Computed values

Crystal, Space group, Case, lab value, Functional, Result
SrAl2Si2, P-3m1, -, -, r²SCAN, density of states within about 0.2 eV of the Fermi energy 0.090 states/eV per atom
rhombohedral MgZnO2, #160, -, "MgZnO2 (alloy, P63mc): band gap 4.5 eV (film)", HSE06@PBE, calculated band-gap energy 3.47 eV
tetragonal Cd2ZnTe3, #119, -, -, PBEsol, bulk modulus B 44 GPa
cubic K, #229, -, "band gap 0 eV (a metal, no gap)", optB88-vdW, calculated band-gap energy 0.00 eV
orthorhombic TaWN2, #44, -, -, WC, calculated band-gap energy 0.00 eV
cubic SnGe, #216, -, -, MS2, calculated band-gap energy 0.00 eV
tetragonal Ca2ZnN2, #139, +0.8% (001) biaxial strain, "unstrained Ca2ZnN2 (crystalline Ca2ZnN2, I4/mmm): smallest direct gap 1.9 eV (powder)", HSE06@PBE, calculated lowest direct band-gap energy E_dir 2.052 eV
cubic Cs4ICl3, #229, -, -, LDA, mean high-frequency relative permittivity 3.280; direction-averaged n(0) 1.811; Δn (ne − no) 0.000